DFT results

According to PW91, BaSnZr2O6 [Pmm2] has a V/N of 15.0 A^3/atom.

At the LDA level, CdAl2 intermetallic [P-3m1] (remark: without LO-TO splitting) shows a highest optical phonon frequency at Γ of 269 cm-1.

According to vdW-DF-cx, SnHfSi2O8 [Pmmm] (remark: doubtful: it includes the strain energy of another functional's geometry) has a formation enthalpy of -2.48 eV/atom.

According to optB88-vdW, a 2D sheet of ZrSnS2Se2 (uniaxially strained by +2% along a shortest lattice vector, transverse dimensions unchanged) has a valence band maximum below the vacuum level of 6.19 eV.

At the r²SCAN level, InScNAs [P3m1] shows a theoretical lowest direct bandgap of 0.674 eV.

According to CHGNet 0.3.0 (machine-learned potential), Cu [Fm-3m] has a V/N of 11.8 A^3/atom. Measurements on it find a volume of 11.79 Å³/atom (293 K, diffraction).

According to LDA, InGaAlP3 (indium gallium aluminum phosphide) [Imm2] (remark: doubtful) has an effective mass of electrons of 0.16 mₑ.

At the PBE level, K4BeP2 (potassium beryllium phosphide) [R-3m] (remark: doubtful) shows a hole effective mass (harmonic mean over directions) of 2.758 mₑ.

According to PBE, ordered NiSi0.25Ge0.75 [Pm] (ε_[010] = +2%, uniaxial) has a N(E) within ~0.2 eV of EF of 0.290 states/eV per atom and a uniaxial stress (+ tensile, − compressive) of 1.484 GPa.

At the MACE-MPA-0 (machine-learned potential) level, CuNi [P-6m2] (at 5 GPa) shows a V/N of 11.0 A^3/atom.

According to GW (G0W0@PBE), alpha-cristobalite-like CO2 [P41212] (-2.4% biaxial strain in the (001) plane) has a theoretical band gap of 9.72 eV.

At the RPBE level, Pt [Fm-3m] shows an elastic stiffness constant C44 of 56.48 GPa, a Poisson's ratio νH in the Hill approximation of 0.400, a polycrystalline longitudinal elastic wave velocity vl of 3.822 km s⁻¹, a polycrystalline transverse sound velocity of 1.562 km s⁻¹ and a Debye temperature (elastic) of 209.5 K. As measured, it has a C44 of 77 GPa (extrapolated to 0 K), a Poisson's ratio of 0.38 (fcc, commercial purity), a longitudinal speed of sound of 3.96 km/s (298 K), a transverse speed of sound of 1.67 km/s (polycrystal, 293 K) and a Debye temperature of 240 K (fcc).

At the PET-OMAD-S (machine-learned potential) level, orthorhombic WP2 shows a relative energy vs. the C2/m polymorph of 24.70 meV per atom.

At the B3LYP level, MoSeTe [P-6m2] shows a theoretical lowest direct bandgap of 1.347 eV.

At the PBE level, ordered Hf0.25Zr0.75O2 [P-4m2] (ε_[001] = -2.4%, uniaxial) shows a mean lateral strain ε_lat of 0.246 %.

At the PBE level, Al6N5P [P3m1] shows a N(E) within ~0.4 eV of EF of 0.073 states/eV per atom.